DFT results

Calculations on Bi2 Cl1 O4 Sc1 (space group P4/mmm) with GGA-PBEsol yield an elastic constant C13 of 34.24 GPa, an elastic constant C33 of 95.09 GPa, an elastic constant C44 of 25.38 GPa, a Poisson's ratio (Hill average) of 0.277, a longitudinal speed of sound in a polycrystal of 4.302 km/s and a transverse speed of sound in a polycrystal of 2.388 km/s.
Calculations on Mo4 Se1 Te7 (space group P3m1) (-2.4% biaxial strain in the (0001) plane) with GLLB-SC yield an electron effective mass of 0.52 electron masses.
With MS-PBEl, we obtain for Pb2MgMoO6 (space group C2/m) a median energy of the optical transitions of 4.971 eV.
With PBEsol+DMFT, we obtain for Hf2 Mo1 Se8 Zr1 (space group C2/m) a largest lasting moment of a d shell in the paramagnet of 1.204 μB, a largest instantaneous moment of a d shell of 2.125 μB and a mass enhancement of the quasiparticles of 1.665.
With HISS, we obtain for As1 Pd2 Rh2 Sb1 (space group P4mm) a volume of 16 Å³ per atom.
Calculations on Ba4 P1 Rh1 (space group C2/m) (+1.6% biaxial strain in the (001) plane) with GGA-PBEsol yield a calculated band gap of 0.0 eV.
With r2SCAN+D3(BJ), we obtain for Bi2Te3 (space group C2/m) (at 2 GPa) a density of states within about 0.2 eV of the Fermi level of 0.042 states/eV per atom.
Calculations on HfIrSi (space group Pnma) with MACE-MPA-0 (machine-learned potential) yield a bulk modulus of 217 GPa.
With MS-PBEl, we obtain for Cs2 I6 Li1 Y1 (space group Fm-3m) (+2% uniaxial strain along [110], other dimensions held) (remark: doubtful) an electron effective mass of 1.33 electron masses.
Calculations on CdSnAs2 (space group Ama2) (+1.5% biaxial strain in the (001) plane) with PET-MAD-S 1.6 (machine-learned potential) yield an energy relative to the unstrained cell of 2.323 meV/atom and a mean in-plane stress, positive in tension of 0.881 GPa.
With PET-OMAD-S (machine-learned potential), we obtain for C6 Hf2 Ti7 (space group P1) a bulk modulus of 165 GPa.
Calculations on a two-dimensional (2D) nanosheet of Ga3 In3 Se4 Te2 with rSCAN yield a calculated band gap of 1.6 eV.
Calculations on C10H6Se2 (space group P-1) with HSEsol yield a calculated band gap of 3.1 eV.
With PET-MAD-S 1.6 (machine-learned potential), we obtain for Al3 As4 In2 Sb1 (space group I-4m2) a lowest optical phonon at the zone centre (negative if imaginary) of 48.84 cm⁻¹.
Calculations on O5 Os4 (space group Cmcm) (on the lattice of Fe4O5) with GGA-PBEsol yield a density of states within about 0.4 eV of the Fermi level of 0.735 states/eV per atom.
Calculations on L10 NiPt (space group P4/mmm) (+2.4% biaxial strain in the (100) plane) with GGA-PBEsol yield a magnetic moment of 0.5 μB per atom. Experiment gives unstrained NiPt (disordered, Fm-3m) a saturation moment per atom of 0.25 μB (disordered, vibrating sample magnetometer).
Calculations on Li3MoO3H3 (space group R3) with GGA-PBEsol yield a bulk modulus of 49 GPa.
Calculations on Sc2MnCuSi4 (space group Amm2) with GGA-PBEsol yield a density of 4.429 g/cm³, a mean distance to the nearest neighbour of 2.408 Å, a lattice constant a of 3.743 Å, a lattice constant b of 3.679 Å, a lattice constant c of 17.46 Å and a mean distance from the Sc site to its first shell of neighbours of 3.013 Å.
With r2SCAN meta-GGA, we obtain for a sheet of HfZrS2Te2 (+1.5% uniaxial strain in its plane, at right angles to a shortest lattice vector, other dimensions held) a mean distance to the nearest neighbour of 2.664 Å, a height between the outermost atoms of 3.732 Å, a shortest distance from S to its first shell of neighbours of 2.543 Å and a longest distance from S to its first shell of neighbours of 2.589 Å.
Calculations on Al1 Fe6 Ge1 (space group P4/mmm) with GGA-PBEsol yield a magnetic moment of 1.7 μB per atom.
With GGA-PBEsol, we obtain for Ba1 Fe1 O6 Rh1 (space group P312) (remark: doubtful) a lattice constant a of 5.074 Å, a lattice constant c of 5.545 Å, a density of 5.267 g/cm³, a mean distance to the nearest neighbour of 1.931 Å, a shortest distance from O to its first shell of neighbours of 1.831 Å and a longest distance from O to its first shell of neighbours of 1.928 Å.
Calculations on hcp Ni (space group P6_3/mmc) (-1% biaxial strain in the (10-10) plane) with r2SCAN meta-GGA yield a volume of 10 Å³ per atom. In experiments on unstrained Ni (Fm-3m), the volume is 10.94 Å³/atom (diffraction).
With r2SCAN meta-GGA, we obtain for Ga1 Sb1 Sc2 (space group Cmcm) (-1.2% uniaxial strain along [001]) a density of states within about 0.2 eV of the Fermi level of 0.430 states/eV per atom, an energy relative to the unstrained cell of 1.091 meV/atom and a uniaxial stress, positive in tension of -1.217 GPa.
With HSE06 hybrid DFT, we obtain for V2WO8 (space group P1) a calculated smallest direct gap of 2.961 eV and a median energy of the optical transitions of 6.511 eV.